DFT results

Task: estimate the WC result for ordered Co2Hf0.5Zr0.5Si0.5Ge1.5 (space group Amm2, #38).
Answer: volume 14.0 Å³/atom

Task: estimate the rVV10 result for MnPS3 (space group C2/m) (remark: not the ground state).
Answer: volume 20.9 Å³/atom

Task: estimate the PBEsol result for AuCdSn2 (space group P-3m1, #164).
Answer: volume 24.5 Å³/atom

Q: What does r2SCAN give for ordered Zr0.75Ti0.25GeSi (space group C222, #21)?
A: The volume is 16.8 Å³/atom.

Task: estimate the PBE result for Ag (space group Im-3m, #229).
Answer: volume 18.0 Å³/atom
When Ag (Fm-3m) is measured, the volume is 17.05 Å³/atom (293 K, diffraction).

Q: What does PBEsol give for CrSi2 (space group P6422)?
A: The volume is 11.6 Å³/atom.
Experimentally, CrSi2 (P6422) has a volume of 12.02 Å³/atom (diffraction).

Task: estimate the LDA result for CaCl2-type CaBr2.
Answer: volume 30.3 Å³/atom
As measured, it has a volume of 32.74 Å³/atom (diffraction).

Task: estimate the PET-OMAD-S (machine-learned potential) result for InGaAl2AsSb3 (space group Pm).
Answer: volume 28.5 Å³/atom

Q: What does PBEsol give for Laves phase KBi2 (remark: doubtful: the k-mesh, or the interpolation on it, may be too coarse)?
A: The volume is 34.7 Å³/atom.

Task: estimate the r2SCAN result for Mg2Cd2Zn3HgTe8 (space group Cm).
Answer: volume 32.3 Å³/atom

Task: estimate the PET-MAD-S 1.6 (machine-learned potential) result for PdPt3Ge2Si2 (space group Pm).
Answer: volume 15.7 Å³/atom

Q: What does PBEsol give for ordered Mg0.25Zn0.75SiO3 (space group C2, #5)?
A: The volume is 11.0 Å³/atom.